DFT results

Co₃Sn₂S₂ (R3̄m) | PBE+U (remark: doubtful: the moment doesn't fit the electron count, so bands are partly filled on this k-mesh) | largest spin moment on one atom: 1.547 μB; vs observed: ordered moment 0.3 μB (rhombohedral shandite, for Co, earlier transport measurements as cited)
tetragonal hafnium(IV) oxide (100), 3.6 Å film | PBE | ionization energy: 6.1 eV
CsScMoWO₈ (P3m1) | HSE06 | calculated band gap: 5.3 eV
Mo₂NiB₂ (molybdenum nickel boride) (Immm), (010) surface, 6.7 Å film | PBE | density of states within about 0.2 eV of the Fermi level: 0.460 states/eV per atom